Calculated properties

When Y2Cr3O12 in C222 is calculated with r2SCAN, the volume is 16.6 Å³ per atom.
We ran r2SCAN+rVV10 on trigonal Mg5N2S2 in #164 and found that its volume is 14.0 Å³ per atom.
We ran r2SCAN+rVV10 on (NO)(PF6) in R3m and found that its volume is 11.7 Å³ per atom.
When WRuB4 in Pmma is calculated with r2SCAN, the volume is 9.2 Å³ per atom.
We ran r2SCAN+rVV10 on orthorhombic Cs2IIn2Sb2 in #71 and found that its volume is 40.6 Å³ per atom.
When cubic BiLiSe2 in #227 is calculated with r2SCAN, the volume is 24.4 Å³ per atom.
We ran r2SCAN+rVV10 on 1T-molybdenum disulfide in #164 and found that its volume is 17.9 Å³ per atom. Measurements on MoS2 (R3m) find a volume of 17.73 Å³/atom (diffraction).
We ran PBEsol on hexagonal GeOsSc in #189 and found that its volume is 15.8 Å³ per atom.
We ran r2SCAN+rVV10 on C49 titanium disilicide and found that its volume is 14.1 Å³ per atom. Experimentally, TiSi2 (Fddd) has a volume of 14.14 Å³/atom (diffraction).
When monoclinic C5NNb4Ta2 in #12 is calculated with r2SCAN, the volume is 11.2 Å³ per atom.
When hexagonal Ga4NiSi27Sr16 in #187 is calculated with r2SCAN+rVV10, the volume is 22.6 Å³ per atom.
We ran r2SCAN on orthorhombic Ir3O8Ti in #71 and found that its volume is 10.6 Å³ per atom.
When Ti2V2O9 in C2/c is calculated with r2SCAN, the volume is 10.3 Å³ per atom.
When trigonal stannous chloride in #164 is calculated with r2SCAN+rVV10, the volume is 29.6 Å³ per atom. When SnCl2 (Pnma) is measured, the volume is 26.49 Å³/atom (diffraction).
We ran HSE06 on cubic BaO6S2 in #205 and found that its volume is 15.7 Å³ per atom.
We ran r2SCAN+U on hexagonal LaO6SbTi in #182 and found that its volume is 13.7 Å³ per atom.
When SrB2O4 in Pbcn is calculated with r2SCAN, the volume is 12.3 Å³ per atom. In experiments on it, the volume is 12.26 Å³/atom (293 K, diffraction).
When monoclinic Er2O6S in #15 is calculated with r2SCAN, the volume is 11.4 Å³ per atom.
When triclinic Ge2Sn17 in #1 (spin polarization neglected) is calculated with r2SCAN, the volume is 35.7 Å³ per atom.
When rhombohedral Cd2Ge2SeTe3 in #160 is calculated with r2SCAN+rVV10, the volume is 29.2 Å³ per atom.
When orthorhombic BNb6Ti2 in #63 is calculated with PBEsol, the volume is 15.8 Å³ per atom.
When orthorhombic AlScSi in #63 is calculated with PBEsol, the volume is 17.0 Å³ per atom.
When rhombohedral Li4PbTe3 in #166 is calculated with r2SCAN+rVV10, the volume is 25.8 Å³ per atom.
When monoclinic Ga4Te11Zn9 in #6 is calculated with r2SCAN, the volume is 28.5 Å³ per atom.
We ran r2SCAN on HP3-silicon disulfide and found that its volume is 22.4 Å³ per atom. In experiments on it, the volume is 21.34 Å³/atom (diffraction).
We ran r2SCAN on orthorhombic C3N2Si4Zn in #36 and found that its volume is 10.3 Å³ per atom.
We ran r2SCAN on hexagonal N4Si2Ta in #194 and found that its volume is 10.8 Å³ per atom.
When chrisstanleyite (Ag2Pd3Se4) is calculated with HSE06, the volume is 19.5 Å³ per atom.
When Cs2CuVTe3S in P-1 is calculated with r2SCAN, the volume is 36.4 Å³ per atom.
When triclinic F8H14Mg11N2O20Zn in #1 is calculated with r2SCAN+rVV10, the volume is 9.5 Å³ per atom.
When Hf4Te3Se5 in P3m1 is calculated with r2SCAN, the volume is 29.0 Å³ per atom.
We ran r2SCAN+rVV10 on orthorhombic BiHgNaSr in #38 and found that its volume is 32.9 Å³ per atom.